First-principles data

When a sheet of WSSe (P-3m1) (4 layers) is calculated with DFT-LDA, the cleavage energy is 0.21 J/m².

When a copper substitutional on nickel in CsNiCl3 (cesium nickel chloride) (P6_3/mmc, #194) (25% Cu doping) is calculated with DFT-LDA, the net spin moment of the cell is 5 μB and the largest spin moment on one atom is 1.377 μB.

We ran DFT-LDA on a phosphorus substitutional on silicon in Si4C3Ge (P-43m, #215) (1 out of 32) (remark: doubtful: it includes the strain energy of another functional's geometry) and found that its substitution energy is 0.31 eV.

When Ga6AlInN8 (Cm) is calculated with HSEsol, the calculated band gap is 2.69 eV.

When Zr6FeS2 (P-62m, #189) is calculated with DFT-LDA, the calculated band gap is 0.00 eV.

When RbLaCl4(11-20) (R-3m, #166) (slab thickness = 10.2 Å) is calculated with DFT (PBE), the electron affinity is 2.93 eV.

We ran DFT-LDA on a free-standing 2D crystal of ZrPtSe4 (P2/m, #10) (1 ML) (remark: doubtful: it includes the strain energy of another functional's geometry) and found that its energy of formation is -0.70 eV per atom.

In experiments on MoS2 (P63/mmc), the electron affinity is 4 eV. We ran rSCAN on a free-standing 2D crystal of rhombohedral molybdenum disulfide (thickness of 3 layers) (remark: doubtful) and found that its electron affinity is 4.59 eV.

We ran DFT-LDA on MgCdSTe(11-20) (R3m, #160) (slab thickness = 6.5 Å) and found that its surface energy is 0.49 J/m².

When AlIn5Ga2Te3Se5 (Pm) is calculated with PBE0@PBE, the calculated band gap is 1.66 eV.

When Ir2B3(100) (C2/m, #12) (slab thickness = 15.7 Å) is calculated with r2SCAN meta-GGA (remark: doubtful: it includes the strain energy of another functional's geometry), the surface energy is 1.30 J/m².

When a neutral nitrogen vacancy defect (next to 1 B) in AlBN2 (P3m1, #156) (36-atom host supercell) is calculated with DFT-LDA, the calculated widest gap near the Fermi level is 2.764 eV and the calculated gap between filled and empty levels is 0.282 eV.

When Pd2Au3Ag (C2/m, #12) is calculated with r2SCAN+rVV10, the density of states within about 0.2 eV of the Fermi level is 0.317 states/eV per atom.

When a free-standing 2D crystal of MgSn2Ge3O6 is calculated with HSE06 hybrid DFT (remark: doubtful: it includes the strain energy of another functional's geometry), the energy of mixing from MgSn5O6 and MgGe5O6 as such sheets is 4.171 meV/atom.

We ran PBE0@PBE on TaNbO5(010) (Cm, #8) (slab thickness = 7.7 Å) and found that its electron affinity is 3.05 eV.

We ran HSE06@PBE on a free-standing 2D crystal of SnPtS4 (C2/m, #12) (1 ML) and found that its calculated band gap is 2.47 eV.

We ran DFT-LDA on a carbon substitutional on nitrogen in WC-type tantalum nitride (1 out of 18) (remark: doubtful) and found that its density of states within about 0.4 eV of the Fermi level is 0.149 states/eV per atom.

Experimentally, Al2O3 (C2/m) has a = 11.86, c = 5.63 Å (powder, X-ray diffraction, on the paper's own axes). When θ-alumina (C2/m, #12) is calculated with DFT (PBEsol), the lattice constant a is 11.81 Å, the lattice constant b is 2.921 Å and the lattice constant c is 5.637 Å.

When Ga5As3Sb2 (Cm, #8) is calculated with PBE+D3(BJ) (remark: doubtful: it includes the strain energy of another functional's geometry), the energy of formation is -0.22 eV per atom.

We ran DFT (PBE) on SiTeS (I2_12_12_1, #24) and found that its mean distance from Te to its 2 nearest neighbours is 2.526 Å.

When a bismuth substitutional on selenium (site 1 of 2) in NbSeTe (P-6m2, #187) (1 out of 12) is calculated with DFT (PBE) (remark: doubtful: it includes the strain energy of another functional's geometry), the substitution energy is 1.95 eV.

We ran DFT-LDA on defect chalcopyrite zinc indium telluride and found that its volume is 31.3 Å³ per atom.

When CrB-type strontium monosilicide(001) (slab thickness = 8.1 Å) is calculated with DFT (PBEsol), the density of states within about 0.2 eV of the Fermi level is 0.655 states/eV per atom.

When a neutral carbon vacancy defect (next to 3 Hf and 3 Mo) in Hf2Zr2MoC5 (R-3m, #166) (30-atom host supercell) is calculated with DFT (PBE) (remark: doubtful: the k-mesh, or the interpolation on it, may be too coarse), the density of states within about 0.4 eV of the Fermi level is 0.231 states/eV per atom.